[r²SCAN+rVV10] P2SeS2 [C2] (remark: without LO-TO splitting): highest Γ-point phonon frequency = 485 cm^-1
[r²SCAN+rVV10] CaSn(BO3)2 [R-3] (remark: without LO-TO splitting): highest Γ-point phonon frequency = 1244 cm^-1
[DFT (r2SCAN)] layered LCO (remark: without LO-TO splitting): highest Γ-point phonon frequency = 609 cm^-1 [experiment: highest zone-centre phonon = 595 cm⁻¹ (rhombohedral layered, Raman spectroscopy)]
[DFT (r2SCAN)] HgZnSe₄C₄N₄ [No. 82] (remark: without LO-TO splitting): highest Γ-point phonon frequency = 2209 cm^-1